Simulation summary

* (0 0 1) sodium thallide surface [Fd-3m, no. 227], 5.8 Å thin film: DFT-PBEsol (remark: doubtful) density of electronic states g(E) within roughly 0.2 eV on either side of the Fermi level 0.994 states/eV per atom
* SnSiO4 [Pc], N substituting for O (site 3 of 4), 12.5% N: DFT-PBEsol net magnetic moment of the simulation cell (spin only) 1 μ_B, highest spin moment of any atom 0.570 μ_B
* Zr [Fm-3m], (001) surface, 6.8 Å film: DFT-r2SCAN γ_surf 1.51 J/m²; vs measured: Zr (α (hcp), P63/mmc): mean surface energy = 1.9 J/m²
* Ta2MoReS4Te4 [Pm, no. 6]: PBE+D3(BJ) ρ 8.427 g/cm3, average nearest-neighbor distance 2.515 Å, a-axis length 5.823 Å, b-axis length 3.375 Å, c lattice constant 12.87 Å, ∠(a, c) of the conventional cell 92.58 degrees
* (0 0 1) NaCl-type lutetium bismuthide surface, 9.3 Å thin film: revPBE computed band-gap energy 0.00 eV; vs measured: bulk LuBi (Fm-3m): band gap = 0 eV (metallic, no gap)
* ordered ZrS0.5SeTe0.5 [P3m1, no. 156]: rVV10 computed HOMO-LUMO energy gap ΔE_HL 0.000 eV
* HfVO4 [Pmn21], neutral O vacancy (next to 1 V), 24-atom cell, from the pure elements: DFT-PBE (remark: doubtful: a label or description may not fit the structure that was computed) energy of formation 3.74 eV
* (10-10) Ti2CrN3 surface [P-3m1, no. 164], 7.7 Å thin film: DFT-PBEsol density of electronic states g(E) within roughly 0.2 eV on either side of the Fermi level 0.433 states/eV per atom, near-E_F spin polarization 11.96 %
* (1 0 0) CoNiAl2 surface [Pmma, no. 51], 4.0 Å thin film: DFT-PBE (remark: doubtful: it includes the strain energy of another functional's geometry) γ_surf 1.86 J/m²
* Sr3Ca4 [Cm, no. 8]: PET-OMAD-S (machine-learned potential) V/N 45.0 Å³ per atom
* rutile-type ruthenium(IV) oxide, neutral oxygen self-interstitial, 24 atoms per supercell: DFT-PBE density of electronic states g(E) within roughly 0.4 eV on either side of the Fermi level 0.636 states/eV per atom
* (1 1 0) ScAgCdAl surface [F-43m, no. 216], 4.7 Å thin film: DFT-PBEsol computed band-gap energy 0.00 eV
* Cs2PbCdBr6 [P4/mmm, no. 123]: DFT-PBEsol ΔH_f -1.38 eV atom⁻¹
* Ba6N2AsP [Fm-3m, no. 225]: DFT-PBEsol Debye temperature Θ_D from the average sound velocity 242.6 K
* elemental silver, barium at a substitutional site, doped with 12.5% barium: DFT-r2SCAN a-axis length 4.340 Å, mean distance between the dopant and its 12 nearest neighbours 3.069 Å, ΔV_atom/V_atom 18.05 %
* (11-20) PbHCl surface [P6_3/mmc, no. 194], 5.9 Å thin film: DFT-r2SCAN ionization potential (IP) 4.34 eV